{"compound": "Li2RhIn", "space_group": "F-43m", "method": "r2SCAN", "volume [Å³/atom]": 15.5}
{"compound": "AsGa5N2Sb2", "space_group": "C2, No. 5", "method": "WC", "remark": "doubtful", "density of states within about 0.2 eV of the Fermi level [states/eV per atom]": 0.009}
{"compound": "ordered Hf0.25Zr0.25Ti0.5N", "space_group": "Cmmm, No. 65", "system": "(001) biaxial strain, ε_∥ = +4.5%, ε_⊥ = 0", "method": "PBE", "density of states within about 0.2 eV of the Fermi level [states/eV per atom]": 0.501, "energy relative to the unstrained cell [meV/atom]": 76.58, "mean in-plane stress, positive in tension [GPa]": 22.68}
{"compound": "Co3Ge2Se2", "space_group": "R-3m", "method": "PET-OMat-S (machine-learned potential)", "formation energy [eV/atom]": -0.10}
{"compound": "GeScSbS4", "space_group": "R3m", "method": "LDA", "formation energy [eV/atom]": -0.93}
{"compound": "Cd6S3SeTe2", "space_group": "P3m1", "system": "-0.75% uniaxial strain along [11-20]", "method": "Stillinger-Weber (force field)", "energy relative to the unstrained cell [meV/atom]": 0.370, "uniaxial stress, positive in tension [GPa]": -0.537}
{"compound": "PbH2GeO4", "space_group": "I-42d", "method": "LDA", "calculated band gap [eV]": 3.79}
{"compound": "B2 potassium iodide", "method": "GLLB-SC", "electron effective mass [m_e]": 0.34, "experiment": "KI (rock salt, Fm-3m): electron mass = 0.54 m_e (polaron mass)"}
{"compound": "Al4PS3Sb", "space_group": "P-6m2, No. 187", "method": "PBE", "formation energy [eV/atom]": -0.33}
{"compound": "NaMnO2", "space_group": "C2/m", "system": "on the lattice of NaNiO2", "method": "MACE-MPA-0 (machine-learned potential)", "lowest optical phonon at the zone centre (negative if imaginary) [cm⁻¹]": 187.2}
{"compound": "As2Se3", "space_group": "C2/m", "method": "PBE+D4", "bulk modulus [GPa]": 34, "experiment": "As2Se3 (amorphous): bulk modulus = 14.37 GPa (298 K, adiabatic)"}
{"compound": "CrMoO6", "space_group": "Pm, No. 6", "method": "PBE+D3(BJ)", "bulk modulus [GPa]": 22}
{"compound": "Ni", "space_group": "Fm-3m", "method": "PBE", "lattice constant a [Å]": 3.518, "density [g/cm³]": 8.956, "mean distance to the nearest neighbour [Å]": 2.487, "shortest distance from Ni to another atom [Å]": 2.487, "experiment": "a = 3.52 Å (fcc, 298 K), density = 8.9 g/cm³ (fcc, 298 K)"}
{"compound": "ordered Ta1.5Nb1.5CP2", "space_group": "P-3m1, No. 164", "method": "PBEsol", "formation energy [eV/atom]": -0.53}
{"compound": "Sn5S4Se", "space_group": "Immm", "system": "+2% biaxial strain in the (001) plane", "method": "PET-MAD-S 1.6 (machine-learned potential)", "energy relative to the unstrained cell [meV/atom]": 5.569, "mean in-plane stress, positive in tension [GPa]": 1.744}
{"compound": "germanium (Ge)", "method": "PBEsol", "volume [Å³/atom]": 23.2, "experiment": "volume = 22.64 Å³/atom (298 K, diffraction)"}
{"compound": "palladium disulfide (PdS2)", "space_group": "Pbca, No. 61", "method": "SCAN", "remark": "doubtful: it includes the strain energy of another functional's geometry", "formation energy [eV/atom]": -0.37, "experiment": "formation enthalpy = -81.2 kJ/mol, or -0.281 eV/atom (298 K)"}
{"compound": "WSiC2", "space_group": "Pm", "method": "LDA", "volume [Å³/atom]": 11.3}
{"compound": "MoS4Zr", "space_group": "P-6m2, No. 187", "system": "using the ZrMoSe4 cell parameters", "method": "LDA", "remark": "doubtful", "density of states within about 0.2 eV of the Fermi level [states/eV per atom]": 0.211}
{"compound": "Cd7HgS8", "space_group": "Cm", "system": "+1% biaxial strain in the (010) plane", "method": "CHGNet 0.3.0+D3(BJ) (machine-learned potential)", "energy relative to the unstrained cell [meV/atom]": 0.681, "mean in-plane stress, positive in tension [GPa]": 0.400}
{"compound": "ordered V3Ge0.5Si0.5", "space_group": "Pm-3, No. 200", "system": "[001] axis strained by +2.4%, remaining dimensions unchanged", "method": "SevenNet-l3i5 (machine-learned potential)", "energy relative to the unstrained cell [meV/atom]": 5.830, "uniaxial stress, positive in tension [GPa]": 5.813}
{"compound": "LaNaO6Sn2", "space_group": "Fm-3m, No. 225", "system": "under an applied pressure of 5 GPa", "method": "r2SCAN", "volume [Å³/atom]": 12.8}
{"compound": "HfTaO4", "space_group": "Cmmm", "method": "PBE", "formation energy [eV/atom]": -3.01}
{"compound": "Hf2N4NbZr", "space_group": "P2/m, No. 10", "system": "under biaxial strain of +2.4% in the (001) plane", "method": "PBE", "longest distance from Hf to its first shell of neighbours [Å]": 2.259, "strain normal to the (001) plane [%]": -2.146}